{"compound": "Hf3CoNi2P3", "space_group": "Amm2, #38", "method": "r²SCAN", "remark": "doubtful: it includes the strain energy of another functional's geometry", "formation energy [eV per atom]": -1.04}
{"compound": "WMoP2F2", "space_group": "P-6m2, #187", "method": "PBE+D3(BJ)", "average volume per atom [Å^3/atom]": 14.6}
{"compound": "InGaAlN3", "space_group": "P3m1", "system": "at 1.5 GPa", "method": "GGA-PBE", "ΔV/V [%]": -0.928}
{"compound": "cubic perovskite potassium trifluoroferrate(II)", "method": "GGA-PBEsol", "remark": "not the ground state", "magnetic moment per atom [μB/atom]": 0.00}
{"compound": "calcium difluoride", "space_group": "Pmc21, #26", "method": "PBE+D4", "relative energy (fluorite-type polymorph taken as zero) [meV atom⁻¹]": 207.9}
{"compound": "Hg2SSe", "space_group": "R3m, #160", "method": "GGA-PBE", "remark": "doubtful", "formation energy [eV per atom]": -0.16}
{"compound": "MgZnO2", "space_group": "R-3m, #166", "system": "under biaxial strain of +1.6% in the (0001) plane", "method": "GGA-PBEsol", "E_strain [meV atom⁻¹]": 5.026, "average in-plane stress (tensile positive) [GPa]": 5.443}
{"compound": "La2ScV", "space_group": "Pmm2", "method": "LDA", "formation energy [eV per atom]": 0.50}
{"compound": "ZrTiSiGe", "space_group": "Pm, #6", "system": "at a pressure of 3 GPa", "method": "LDA", "average volume per atom [Å^3/atom]": 15.8}
{"compound": "ZnGeSe2", "space_group": "R-3m, #166", "method": "GGA-PBEsol", "average volume per atom [Å^3/atom]": 19.8}
{"compound": "InGaAlSb3", "space_group": "Cm, #8", "method": "GGA-PBEsol", "remark": "doubtful: the gap is so narrow that the bands may be inverted", "CBM effective mass [m0]": 0.02}
{"compound": "ScIn2GaO6", "space_group": "R3, #146", "system": "+2% [1-100] uniaxial strain, lateral dimensions fixed", "method": "GGA-PBEsol", "computed direct gap Eg,dir [eV]": 2.437}
{"compound": "Cd3SeTe2", "space_group": "I-4m2, #119", "method": "LDA", "bulk modulus [GPa]": 52}
{"compound": "LaPdGa6", "space_group": "P4/mmm, #123", "system": "-3.6% biaxial (110) strain at constant perpendicular cell length", "method": "PET-OMAD-S (machine-learned potential)", "E_strain [meV atom⁻¹]": 28.48, "average in-plane stress (tensile positive) [GPa]": -7.476}
{"compound": "anti-CdCl2-type Cs2O", "space_group": "R-3m", "system": "at 2 GPa", "experiment": "Cs2O (R-3m) at ambient pressure: volume 33.10 Å³/atom (diffraction)", "method": "r²SCAN", "average volume per atom [Å^3/atom]": 30.2}
{"compound": "CuGaHfTiO6", "space_group": "R3, #146", "method": "PBE0", "computed E_gap [eV]": 3.08}